At the AM05 level, ZnSiBiSb (I2₁2₁2₁) shows a calculated band gap of 0.00 eV.
According to SCAN0, perovskite GaYO₃ (Pnma) has a calculated band gap of 6.92 eV.
According to vdW-DF3-opt2, GaHf₄O₈ (F4̄3m) (-1.5% biaxial strain in the (001) plane) has a calculated band gap of 0.00 eV.
At the r²SCAN+D4 level, C₂₀H₂₀S₂ (P1̄) (at 0.5 GPa) shows a calculated band gap of 2.88 eV.
According to HSE06, Cu2CdO4 (I41/a) has a calculated band gap of 1.68 eV.
At the PBEsol+DMFT level, CuGd₂O₄ (I4/mmm) (-1.6% uniaxial strain along [100]) (remark: 4f levels left out) shows a calculated band gap of 0.00 eV. As measured, unstrained CuGd2O4 (I4/mmm) has an optical gap of 1.36 eV.
At the MS-B86bl level, Ni₂Co₂RuSi₁₀ (R3m) (at 6 GPa) shows a calculated band gap of 0.00 eV.
At the PBEsol level, Al₂Ga₂PSb₃ (P1) (P1 order with 42% unlike pairs) shows a calculated band gap of 0.35 eV.
At the vdW-DF level, PdTeSe (P3̄m1) shows a calculated band gap of 0.00 eV.
At the HSE06 level, ZnS (P3m1) shows a calculated band gap of 3.31 eV. Experimentally, ZnS (β, zincblende, F-43m) has a band gap of 3.84 eV.
At the PBEsol level, Cr₂CN (Pmma) shows a calculated band gap of 0.00 eV.
According to r2SCAN, HfTaCr₂C₄ (P2/m) (remark: not the ground state) has a calculated band gap of 0.00 eV.
According to LDA (VWN), Pd₈Sc (I4/mmm) has a calculated band gap of 0.00 eV.
At the PBEsol level, Bi₃IrMn (Cmmm) shows a calculated band gap of 0.00 eV.
According to HSE06, HgMn₃S₄ (Pmm2) (remark: not the ground state) has a calculated band gap of 1.49 eV.
At the GW (G₀W₀@r²SCAN) level, Ga2TeSe (P-6m2) shows a calculated band gap of 1.51 eV. When GaTe0.5Se0.5 (alloy, monoclinic, C2/m) is measured, the band gap is 1.8 eV (nanostructure, photoluminescence).
At the r2SCAN level, MnLa₂KO₅ (Immm) (spins 120° spiral) shows a calculated band gap of 0.00 eV.
According to HSE06, AgBGeS₄ (I4̄) has a calculated band gap of 3.15 eV.
According to HSE06, FeRhCaAsP (Imm2) (+2.25% shear strain between [010] and [001]) has a calculated band gap of 0.00 eV.
At the MS2 level, Zn₂Cd₂RbAs₃ (P4̄m2) shows a calculated band gap of 0.33 eV.
According to LDA, C₈H₇BrO₂ (P1̄) (at 2 GPa) has a calculated band gap of 2.05 eV.
According to mBEEF, W₄CrSc (Cm) has a calculated band gap of 0.00 eV.
At the TASK level, C₁₀O₁₀Mn₂ (C2/c) (on the lattice of C10O10Tc2) shows a calculated band gap of 3.27 eV.
At the TM level, scheelite-type VYO₄ (I4₁/a) (-4.5% uniaxial strain along [001], other dimensions held) shows a calculated band gap of 3.06 eV. In experiments on unstrained VYO4 (I41/amd), the optical gap is 3.7 eV (powder, 295 K, inflection point of the photoluminescence excitation edge).
According to r²SCAN+rVV10, Mo₂V₅ (I4/mmm) has a calculated band gap of 0.00 eV.
According to revPBE0, Si3H12AlN (R3m) has a calculated band gap of 6.40 eV.
According to HSE06, a nanosheet of ZrNI has a calculated band gap of 2.86 eV.
According to PBEsol, ZrMnY₂S₆ (R3) (spins 120° spiral) has a calculated band gap of 0.94 eV.
According to HSE06, Pt₂Nb₃Hf₃ (Pmm2) (-4.5% uniaxial strain along [010], other dimensions held) has a calculated band gap of 0.00 eV.
According to HSE06, AlCu₄Lu₅ (P4/mmm) has a calculated band gap of 0.00 eV.
According to HSE06, CaSeF (C2/m) has a calculated band gap of 3.26 eV.
According to HSE06, BiYbO₄ (I4₁/amd) (on the lattice of YbVO4) (remark: 4f levels left out) has a calculated band gap of 2.71 eV.